DFT results

Calculations on TiNbO4 (Aem2) with r2SCAN yield a volume per atom of 12.4 Å3/atom.
Calculations on Y11Al23Ge2N36 (P1) with r²SCANh yield a volume per atom of 12.3 Å3/atom.
Calculations on Ge2AsTe3Cl (R-3m) with r²SCAN+D4 yield a volume per atom of 27.2 Å3/atom.
Calculations on Li3Nb4O8 (P-3m1) with r2SCAN yield a volume per atom of 10.2 Å3/atom.
With r2SCAN, we obtain for Mg31Zn8RuO40 (P4/mmm) a volume per atom of 9.4 Å3/atom.
Calculations on CsNaLi6Si8O20 (P1) (treated as non-magnetic) with r²SCAN+rVV10 yield a volume per atom of 13.3 Å3/atom.
With r2SCAN, we obtain for Cs4SnSe4 (P-43n) (no spin) a volume per atom of 43.5 Å3/atom.
With r2SCAN, we obtain for Ca3InTe4 (P4/nmm) a volume per atom of 32.1 Å3/atom.
With r2SCAN, we obtain for CuCdGaS3 (Cm) a volume per atom of 20.7 Å3/atom.
With r2SCAN, we obtain for AgTa7S14 (P6_3/m) a volume per atom of 20.5 Å3/atom.
With r²SCAN+rVV10, we obtain for RbSi2O3(AsO4) (P4_2/m) a volume per atom of 16.7 Å3/atom.
Calculations on Zr5TiNi6As5P (P2_1/m) with r2SCAN yield a volume per atom of 14.8 Å3/atom.
Calculations on Li2Ag4Be3Ge3S12 (Pc) with HSE06 yield a volume per atom of 19.5 Å3/atom.
Calculations on B2 VRu with r2SCAN yield a volume per atom of 13.5 Å3/atom. As measured, VRu (Pm-3m) has a volume of 13.37 Å³/atom (diffraction).
With r2SCAN, we obtain for Ti5Ta3Al2B8C2 (P6_3/mmc) a volume per atom of 10.7 Å3/atom.
With r2SCAN, we obtain for Th2GeAs (R-3m) a volume per atom of 27.8 Å3/atom.
Calculations on Sc9Sb3N8 (P-3m1) with PBEsol yield a volume per atom of 13.9 Å3/atom.
Calculations on CuSe (P-3m1) with r2SCAN yield a volume per atom of 19.6 Å3/atom. When CuSe (P63/mmc) is measured, the volume is 19.31 Å³/atom (diffraction).
Calculations on LiBiO3 (R3c) with r2SCAN yield a volume per atom of 11.6 Å3/atom.
With r²SCAN+rVV10, we obtain for Sr4YBi2AlO12 (P-1) a volume per atom of 13.6 Å3/atom.
Calculations on LiCu15InB15S32 (P-4) with B3LYP yield a volume per atom of 15.2 Å3/atom.
Calculations on Cs2NaAsO3 (P2_13) with r²SCAN+rVV10 yield a volume per atom of 24.2 Å3/atom.
Calculations on BaCuGeN (P4/nmm) with PBEsol yield a volume per atom of 18.6 Å3/atom.
Calculations on Ta2NbN3 (P-62m) with r2SCAN yield a volume per atom of 11.4 Å3/atom.